Ba2SiS4 (Ama2) / HSE06 hybrid DFT / computed smallest direct gap 4.359 eV
Tl2BaSe2O8 (R-3m) / DD-r²SCANH / computed smallest direct gap 7.074 eV
C18H12N4 (P-1) / r²SCAN+D3(BJ) / computed smallest direct gap 1.645 eV
La2NOCl (P3m1) / DD-RSH-CAM / computed smallest direct gap 4.222 eV
ScPb2O3F (P4/nmm) / HSE06 hybrid DFT / computed smallest direct gap 3.142 eV
Hf3Se4Te2 (C2/m), at 1.5 GPa / r²SCAN+D3(BJ) (remark: doubtful: the gap is so narrow that the bands may be crossed or inverted) / computed smallest direct gap 0.443 eV
chalcopyrite GaAgSe2, strained +2.25% in shear between [110] and [001] / HSE06 hybrid DFT / computed smallest direct gap 1.411 eV / hole mass (harmonic mean over directions) 0.310 m_e / energy relative to the unstrained cell 1.014 meV/atom / shear stress 0.570 GPa; vs experimental value: unstrained GaAgSe2 (I-42d): band gap = 1.7 eV (optical absorption edge)
SnZnSe2 (P3m1) / r2SCAN meta-GGA / computed smallest direct gap 0.779 eV
Ag4HF3 (Pm-3m) / DFT (PBEsol) / computed smallest direct gap 0.633 eV
B1 CdS, (111) plane strained biaxially by +3.6%, remaining dimensions unchanged / revM11 / computed smallest direct gap 6.969 eV; vs experimental value: unstrained CdS (P63mc): band gap = 2.4 eV (295 K)
Bi4Te4SeS (P2/m), -2.25% uniaxial strain along [010] / evGW@r²SCAN / computed smallest direct gap 0.775 eV
CuCs2BrCl6 (I4/mmm), strained +1.5% in shear between [001] and [100] / HSE06 hybrid DFT / computed smallest direct gap 1.548 eV / hole mass (harmonic mean over directions) 0.990 m_e / energy relative to the unstrained cell 0.039 meV/atom / shear stress 0.035 GPa